DFT results

1T-NiTe2 in P-3m1 by GGA-PBE -> volume per atom 23 Å3/atom; vs experimental value: volume 22.94 Å³/atom (diffraction)
NbMo2Re in Immm, (010) surface by r2SCAN+rVV10 -> surface formation energy 3.3 J/m^2
ZnAl2Se4 in Fd-3m by HSE06 -> computed band gap E$_g$ 2.5 eV; vs experimental value: ZnAl2Se4 (I-4): band gap 3.52 eV (at 13 K, by optical spectroscopy, on a single crystal)
threefold-coordinated oxygen vacancy in polar HfO$_2$ at Δμ(O) = −3.9 eV by VASP (PBEsol, Makov-Payne) -> E$_{rel}$ (first electron) 1.01 eV, effective correlation energy U 0.431 eV, binding energy 0.000 eV
ScNiSi in Pnma by r²SCAN -> volume per atom 15 Å3/atom; vs experimental value: volume 14.81 Å³/atom (diffraction)
Cs$_2$ZrF$_6$ in P$\bar{3}$m1 by r²SCAN -> ρ$_{calc}$ 4.43 g/cm3, E$_{hull}$ (compound itself excluded from the hull) -36 meV atom⁻¹, E$_{coh}$ 5.06 eV per atom
CsLi2Pt3 in P6/mmm, (11-20) surface by GGA-PBE -> surface formation energy 0.8 J/m^2
LaCuBi$_2$ in P4/nmm, (001) surface plane by RPBE -> DFT (RPBE) adsorption energy for H* 0.15 eV, DFT-RPBE CH$_3$ adsorption energy 0.93 eV, DFT-RPBE adsorption energy of atomic hydrogen minus that of CH$_3$ -0.77 eV
chalcopyrite MgSiP$_2$ by r²SCAN -> volume per atom 21 Å3/atom; vs experimental value: volume 20.65 Å³/atom (diffraction)
Ba2Ir in P42/mnm, (210) surface by GGA-PBE -> surface formation energy 0.4 J/m^2
LiCrVO$_4$ in Imma by r2SCAN+U -> volume per atom 10 Å3/atom
H in Al with 2500 ppm Sc at 105 °C by our DFT code (LDA) -> trap binding energy 0.302 eV, log10 of the permeability in mol m⁻¹ s⁻¹ Pa^(−1/2) -15.69